{"formula": "W4SeS7", "sg": "R3m", "case": "-1% biaxial strain in the (0001) plane", "xc": "PBE+D3(BJ)", "static relative permittivity": 11.9}
{"formula": "VFe6Co5", "sg": "Cmmm", "xc": "optB88-vdW", "remark": "doubtful", "total magnetic moment per atom [μB/atom]": 1.86}
{"formula": "W3VS5Se3", "sg": "P3m1", "xc": "GGA-PBE", "mean density of states in a window of roughly ±0.4 eV centred on E_F [states/eV per atom]": 0.148, "electron spin polarization in an energy window around E_F [%]": -21.53, "maximum local spin moment [μB]": 0.930}
{"formula": "ScN", "sg": "P6_3mc, #186", "case": "constrained to the GaN lattice", "xc": "PBE0", "calculated energy gap [eV]": 4.85, "measured": "unstrained ScN (rock salt, Fm-3m): band gap = 1.2 eV (ARPES)"}
{"formula": "Ti8CN3", "sg": "C222, #21", "case": "(001) biaxial strain, ε = +2.4%", "xc": "r²SCAN", "average volume per atom [Å^3/atom]": 13.2}
{"formula": "Sn4Ge4Se7Te", "sg": "Pm, #6", "case": "+3% [100] uniaxial strain", "xc": "rVV10", "longest center-to-vertex distance in the Te coordination polyhedron [Å]": 3.495, "strain averaged over the two transverse directions [%]": -0.915}
{"formula": "PdCo3Fe4", "sg": "Im-3m, #229", "case": "-1.5% [111] uniaxial strain", "xc": "LDA", "average volume per atom [Å^3/atom]": 11.2}
{"formula": "Mg3As2O8", "sg": "P2_1/c, #14", "xc": "PBE+D3(BJ)", "heat of formation [eV atom⁻¹]": -1.91, "measured": "Mg3As2O8 (phase not stated): formation enthalpy = -3091.3 kJ/mol (298 K)"}